At the r2SCAN level, Pd₄Au₃Zn₃Sn₂ (#164) (spin-unpolarized) shows a bulk modulus of 138 GPa.

According to r²SCAN+U, BiFeO₃ (#62) has a bulk modulus of 148 GPa. When BiFeO3 (R3c) is measured, the bulk modulus is 100 GPa (powder, synchrotron XRD in a diamond anvil cell at room temperature).

According to r2SCAN, YRu₂Si₂ (#139) has a bulk modulus of 160 GPa.

According to r²SCAN+rVV10, chalcopyrite-ordered In₀.₅Ga₀.₅As has a bulk modulus of 67 GPa.

According to r²SCAN+rVV10, KLi₂Be₃P₃ (#194) has a bulk modulus of 56 GPa.

At the r2SCAN level, NiBe₃Al₂ (#63) shows a bulk modulus of 145 GPa.

According to PBE, hexagonal Laves phase GdOs₂ has a bulk modulus of 204 GPa.

According to r2SCAN, Lu2YMg3 (P-3m1) has a bulk modulus of 46 GPa.

According to PBE, Li₂RhGa (#216) has a bulk modulus of 83 GPa.

At the r2SCAN level, LuReB₄ (#65) shows a bulk modulus of 246 GPa.

At the r²SCAN+rVV10 level, K₂F₅ (#12) shows a bulk modulus of 21 GPa.

At the r²SCAN+rVV10 level, Ba₂ThP₂S (#164) shows a bulk modulus of 62 GPa.

At the r²SCAN+rVV10 level, K₃₅F₃₇ (#2) shows a bulk modulus of 36 GPa.

At the r2SCAN level, PtAu₇In₂ (#65) shows a bulk modulus of 146 GPa.

At the r²SCAN+rVV10 level, NaNi₂AlO₆ (#8) (spin-unpolarized) shows a bulk modulus of 95 GPa.

According to r²SCAN+rVV10, RbTaSe₃ (#12) (spin-unpolarized) has a bulk modulus of 31 GPa.

According to r2SCAN, Yb₂AgAuSb₂ (#156) (spin-unpolarized) has a bulk modulus of 65 GPa.

At the r²SCAN+rVV10 level, rock-salt CdS (Fm-3m) shows a bulk modulus of 86 GPa. In experiments on CdS (P63mc), the bulk modulus is 62 GPa.

According to r2SCAN, LiYbAlF₆ (#163) has a bulk modulus of 74 GPa.

According to PBE, Sc₂Ta₃C₅ (#166) has a bulk modulus of 249 GPa.

According to r2SCAN, Hf₂Ag (#139) has a bulk modulus of 121 GPa.

According to PBE, Ce₂Ir₄Si₃P (#99) has a bulk modulus of 171 GPa.

At the r2SCAN level, CdPa₂O₆ (#141) shows a bulk modulus of 112 GPa.

According to r²SCAN+rVV10, TlMnF₄ (#15) has a bulk modulus of 41 GPa.